How well do first-principles methods describe C12H8O2S (C2/c)?

Volume. Calculations give 10.47 Å³/atom with HSE06+D3, 10.28 Å³/atom with rVV10, 10.26 Å³/atom with r2SCAN+D3(BJ) and 10.12 Å³/atom with PET-OMat-S+D3(BJ) (machine-learned potential). Measurements give 10.61 Å³/atom (173 K, diffraction).